Simulation summary

When the zinc iron rhodium oxide Zn2Fe3RhO8 (Cm, #8) is calculated with r2SCAN+U, the bulk modulus is 192 GPa.
We ran HSE06+D3 on the indium aluminum antimonide InAl3Sb4 (P-43m, #215) and found that its computed band gap is 1.48 eV.
We ran DFT (r2SCAN) on the lanthanum tungsten oxide LaW2O7 (I4/mmm, #139) and found that its bulk modulus is 68 GPa.
We ran DFT (r2SCAN) on the lanthanum iridium boride LaIr2B2 (Fddd, #70) and found that its formation energy is -0.85 eV/atom.
When Mg5Pd6Bi intermetallic (P4/mmm, #123) is calculated with DFT (r2SCAN), the net magnetic moment is 0.00 μB/atom.
When PbSe (Fm-3m) is measured, the density is 8.269 g/cm³ (clausthalite, X-ray) and the cohesive energy is 523 kJ/mol (heats of formation). When rock-salt PbSe is calculated with r2SCAN+rVV10, the density is 8.22 g/cm³ and the cohesive energy is 3.57 eV/atom.
We ran DFT (r2SCAN) on the thortveitite-type Y2Si2O7 (1 1 0) surface and found that its surface energy is 1.12 J/m2.
When ZnNi12O6(OH)10F4 (C2/m, #12) is calculated with r2SCAN+U, the net magnetic moment is 0.00 μB/atom.
When the potassium cobalt aluminum arsenide KCo7AlAs24 (R3, #146) is calculated with DFT (r2SCAN), the volume is 17.5 Å³/atom.
We ran DFT (r2SCAN) on CaYSc2Si2S2 (Pmmn, #59) and found that its bulk modulus is 90 GPa.
When Zr8Rh7Bi8 intermetallic (P-42m, #111) is calculated with DFT (r2SCAN), the density is 10.02 g/cm³, the cohesive energy is 5.19 eV/atom and the states at Fermi level is 0.151 per eV per atom.
In experiments on CuGeO3 (Pmma), the bulk modulus is 40 GPa (energy-dispersive synchrotron X-ray diffraction). When CuGeO3 (C2/m, #12) is calculated with r2SCAN+U+rVV10, the bulk modulus is 90 GPa.
We ran DFT-PBEsol on V6CN (P-1) and found that its formation energy is -0.57 eV/atom.
We ran DFT (r2SCAN) on the potassium nickel arsenide K2NiAs2 (Cmcm, #63) and found that its largest atomic moment is 0.48 μB, its magnetisation is 0.00 T, its size of the spin polarisation at Fermi level is 0.00 % and its lead of parallel spins over the best other order is -11.8 meV per magnetic atom.
When the vanadium oxide V2O5 (Ama2, #40) is calculated with DFT (r2SCAN), the elongation of the equilibrium shape is 1.01.
When the molybdenum iridium boride Mo2Ir2B (P6_3/mmc, #194) is calculated with DFT (r2SCAN), the density is 14.69 g/cm³, the energy above competing phases is 349 meV/atom, the cohesive energy is 6.42 eV/atom and the states at Fermi level is 0.66 per eV per atom.
When the (111) surface of BaLa2MnO5 (I4/mcm) is calculated with r2SCAN+U, the ionization energy is 2.75 eV.
We ran DFT (r2SCAN) on a helium interstitial defect in 2H-YCuO2 (P6_3/mmc, #194) (remark: in a cell of 24 atoms) and found that its binding energy of one added He atom is -0.78 eV and its volume that one added He atom takes up is 1.4 Å³.
When Ti2NiAg2 intermetallic (I4/mmm, #139) is calculated with DFT (r2SCAN), the volume is 15.6 Å³/atom.
We ran DFT-PBEsol on Hf3GaB3Sb2 (P321, #150) and found that its volume is 15.8 Å³/atom.
When the magnesium hafnium boride MgHfB3 (R-3m, #166) is calculated with DFT (r2SCAN), the volume is 11.0 Å³/atom.
When the thallium magnesium beryllium sulfide TlMg7Be8S16 (P-4, #81) is calculated with r2SCANh, the net magnetic moment is 0.00 μB/atom.
When Ba3O2(O2) (I4/mmm, #139) is calculated with DFT (r2SCAN), the shear modulus is 35 GPa and the Young's modulus is 89 GPa.
When Bi4AuMo2ReO16 (P2, #3) is calculated with hybrid DFT (HSE06), the computed least direct gap is 0.39 eV.
When alpha-SnO (P4/nmm) is calculated with r2SCAN+rVV10, the mass that the first step gives off as O2 is 11.9 %.
We ran r2SCAN, against HSE06's band edges on scandium substituting for silicon in Al7Si16BC16N8 (P3m1, #156) and found that its defect's acceptor level, above the valence-band top is 1.00 eV, its defect's deepest level, from the nearer band edge is 1.00 eV, its peak energy of the acceptor's emission is 1.81 eV and its defect's classical barrier to capture is 1.84 eV.
We ran DFT (r2SCAN) on the (2 0 1) surface plane of nickel antimonide NiSb2 (Pnnm, #58) (spin polarisation off) and found that its surface energy is 0.81 J/m2.
We ran DFT (r2SCAN) on BaSc8SnSb2Te7 (P2/m, #10) and found that its net magnetic moment is 0.00 μB/atom.
We ran DFT (r2SCAN) on Li4Sr3Ge2N6 (Cm, #8) and found that its density is 4.35 g/cm³, its energy above competing phases is 34 meV/atom and its cohesive energy is 3.91 eV/atom.
We ran DFT (r2SCAN) on Ti20Ga7Sn8 intermetallic (Cmcm, #63) and found that its shear modulus is 81 GPa and its Young's modulus is 198 GPa.
When Mg3In4 intermetallic (Cmmm, #65) is calculated with r2SCAN+rVV10, the formation energy is -0.11 eV/atom.
In the lab, CoAsS (P213) shows a density of 6330 kg/m³, or 6.33 g/cm³ (cobaltite). We ran r2SCAN+rVV10 on CoAsS (P2_13, #198) and found that its density is 6.47 g/cm³, its energy above competing phases is 7 meV/atom and its cohesive energy is 4.22 eV/atom.